Calculated properties

Q: What does r²SCAN give for Sr3C (space group Cmme) (at 1.5 GPa)?
A: The average volume per atom is 34 Å³ per atom.

Task: estimate the GGA-PBEsol result for NaGe6 (space group Cmcm, orthorhombic).
Answer: average volume per atom 22 Å³ per atom

Q: What does DFT-LDA give for CdZn2STe2 (space group C222)?
A: The average volume per atom is 24 Å³ per atom.

Task: estimate the r²SCAN result for Cu2SnBaP2 (space group P-3m1, trigonal).
Answer: average volume per atom 21 Å³ per atom

Q: What does HSE give for ScIn3S6 (space group R3)?
A: The average volume per atom is 22 Å³ per atom.

Task: estimate the GGA-PBEsol result for Bi2Ca2SrBaO (space group I4mm, tetragonal).
Answer: average volume per atom 29 Å³ per atom

Task: estimate the PET-MAD-S 1.6 (machine-learned potential) result for Cu4AgPt3 (space group Pmm2, orthorhombic) (-1% axial strain in the [010] direction).
Answer: average volume per atom 14 Å³ per atom

Q: What does GGA-PBEsol give for Al7Cu6Pt (space group P2/m, monoclinic)?
A: The average volume per atom is 13 Å³ per atom.

Q: What does r2SCAN+SOC give for vacancy-ordered double perovskite cesium hexabromostannate(IV)?
A: The average volume per atom is 37 Å³ per atom.

Task: estimate the MACE-MPA-0 (machine-learned potential) result for PdPtIrSi3 (space group P4mm, tetragonal) (remark: doubtful: it relaxed to a cell whose proportions differ from the given one's by over 8%).
Answer: average volume per atom 14 Å³ per atom

Q: What does r²SCAN give for SnZnCa (space group P6_3/mmc, hexagonal)?
A: The average volume per atom is 25 Å³ per atom.
In the lab, SnZnCa (P63mc) shows a volume of 23.86 Å³/atom (diffraction).

Task: estimate the GGA-PBEsol result for Rh3Ni3Cu (space group Cm).
Answer: average volume per atom 12 Å³ per atom

Q: What does PET-OMat-S+D3(BJ) (machine-learned potential) give for Ga3InTe2Se2 (space group Cm, monoclinic) (-1% axial strain in the [010] direction)?
A: The average volume per atom is 28 Å³ per atom.

Task: estimate the PET-OMat-S (machine-learned potential) result for Cd2SnPbSe4 (space group R3m, rhombohedral).
Answer: average volume per atom 26 Å³ per atom

Q: What does MACE-MPA-0 (machine-learned potential) give for Pt6FeCr (space group P4/mmm, tetragonal) (-0.8% (110) biaxial strain)?
A: The average volume per atom is 15 Å³ per atom.

Task: estimate the GGA-PBEsol result for NbTaN (space group P4/nmm, tetragonal).
Answer: average volume per atom 13 Å³ per atom